Computed values

intermetallic Be2Nb (P6/mmm, no. 191); DFT (PBEsol) (remark: without LO-TO splitting); highest zone-center phonon 710 cm-1
ordered Zn0.5Hg0.5Se0.25Te0.75 (P3m1, no. 156), ε_biax = -2.4% in the (10-10) plane; SG4 (remark: without LO-TO splitting); highest zone-center phonon 195 cm-1
MgScCu (I4mm); hybrid DFT (HSE06) (remark: without LO-TO splitting); highest zone-center phonon 244 cm-1
ScZrN (P-6m2); PET-OMat-S (machine-learned potential) (remark: without LO-TO splitting); highest zone-center phonon 527 cm-1
intermetallic CoAl (Pmmn, no. 59); PET-OMat-S (machine-learned potential) (remark: without LO-TO splitting); highest zone-center phonon 367 cm-1
TiSe (titanium selenide) (P63/mmc, no. 194), +0.5% uniaxial strain parallel to [0001]; DFT (PBEsol) (remark: without LO-TO splitting); highest zone-center phonon 271 cm-1
Ba2CuAgC (barium copper silver carbide) (P4/mmm, no. 123); DFT (PBEsol) (remark: without LO-TO splitting); highest zone-center phonon 748 cm-1
HfZrO4 (Pc), -1% biaxial strain in the (001) plane; DFT (PBEsol) (remark: without LO-TO splitting); highest zone-center phonon 730 cm-1
NbNi2Si2 (niobium nickel silicide) (I4/mmm, no. 139), cell parameters taken from ZrNi2Si2; PET-OMat-S (machine-learned potential) (remark: without LO-TO splitting); highest zone-center phonon 498 cm-1
Heusler MnCo2Si (Fm-3m), +4.5% biaxial strain in the (110) plane; DFT (r2SCAN) (remark: without LO-TO splitting); highest zone-center phonon 347 cm-1
intermetallic MgYZn4 (P6/mmm, no. 191); DFT (PBEsol) (remark: without LO-TO splitting); highest zone-center phonon 245 cm-1
In4Al2AsSb5 (P3m1), +2% biaxial strain in the (0001) plane, other dimensions held; DFT (r2SCAN) (remark: without LO-TO splitting); highest zone-center phonon 308 cm-1
PtCu2 (C2/m); DFT (PBEsol) (remark: without LO-TO splitting); highest zone-center phonon 240 cm-1
intermetallic NbGa (Cmcm, no. 63), ε_biax = -1% in the (010) plane; DFT (r2SCAN) (remark: without LO-TO splitting); highest zone-center phonon 308 cm-1
ordered Mg0.75Zn0.25O (C2/m, no. 12), pressure: 3 GPa; DFT (PBEsol) (remark: without LO-TO splitting); highest zone-center phonon 562 cm-1
MgAl2TiO6 (magnesium aluminum titanium oxide) (R3, no. 146), -1.2% uniaxial strain parallel to [0001]; DFT (PBEsol) (remark: without LO-TO splitting); highest zone-center phonon 713 cm-1
WC-type ZrSe (P-6m2); PET-MAD-S 1.6 (machine-learned potential) (remark: without LO-TO splitting); highest zone-center phonon 226 cm-1
Fr2AgAsCl6 (Fm-3m, no. 225), ε_biax = +2.4% in the (001) plane; DFT (PBEsol) (remark: without LO-TO splitting); highest zone-center phonon 255 cm-1
intermetallic MgScPdNi (F-43m, no. 216); PET-OMat-S (machine-learned potential) (remark: without LO-TO splitting); highest zone-center phonon 279 cm-1
PtS2Cl6 (P-1), at 2 GPa; rVV10 (remark: without LO-TO splitting); highest zone-center phonon 450 cm-1
WP2 (tungsten phosphide) (Cmc21, no. 36), ε_biax = +2% in the (001) plane; DFT (PBEsol) (remark: without LO-TO splitting); highest zone-center phonon 524 cm-1 [observed: unstrained WP2 (Cmc21): highest zone-centre phonon 550 cm⁻¹ (single crystal, Raman scattering)]
Na2PdF6 (P-3m1); DFT (PBEsol) (remark: without LO-TO splitting); highest zone-center phonon 596 cm-1
ZnSnSe (zinc tin selenide) (P3m1, no. 156), cell parameters taken from HgSnSe; HISS (remark: without LO-TO splitting); highest zone-center phonon 130 cm-1
ordered Cd0.2Hg0.8Se0.6Te0.4 (Imm2, no. 44); DFT (r2SCAN) (remark: without LO-TO splitting); highest zone-center phonon 166 cm-1
NiSi (nickel silicide) (Pmmn, no. 59), [001]–[010] shear strain: +3.38%; rev-vdW-DF2 (remark: without LO-TO splitting); highest zone-center phonon 406 cm-1 [observed: NiSi (Pnma): highest zone-centre phonon 398 cm⁻¹ (film, Raman scattering at room temperature)]
FrBiN2 (Fd-3m); DFT (PBEsol) (remark: without LO-TO splitting); highest zone-center phonon 754 cm-1
BiGaF6 (bismuth gallium fluoride) (R-3, no. 148), ε_biax = -1% in the (11-20) plane; DFT (PBEsol) (remark: without LO-TO splitting); highest zone-center phonon 573 cm-1
RhPt5 (Cmmm), +3% biaxial strain in the (010) plane, other dimensions held; DFT (r2SCAN) (remark: without LO-TO splitting); highest zone-center phonon 165 cm-1
intermetallic VPd (Pmma, no. 51), +1.5% uniaxial strain parallel to [100]; DFT (PBEsol) (remark: without LO-TO splitting); highest zone-center phonon 247 cm-1
In7PAs6 (R3m, no. 160); DFT (r2SCAN) (remark: without LO-TO splitting); highest zone-center phonon 316 cm-1
SrAuAs (strontium gold arsenide) (P-6m2, no. 187); DFT (r2SCAN) (remark: without LO-TO splitting); highest zone-center phonon 160 cm-1
Ti2MoGa (P4/mmm); PET-OMat-S (machine-learned potential) (remark: without LO-TO splitting); highest zone-center phonon 289 cm-1